C7H11Cl3O in No. 2; r2SCAN+rVV10; atomic volume 11 Å³ per atom [observed: volume = 11.51 Å³/atom (180 K, diffraction)]
Cs3Hg2Cl2F5 in No. 139; r2SCAN+rVV10; in-plane (ab) electron effective mass 0.53 m0; effective mass of electrons along the crystallographic c axis 0.42 m0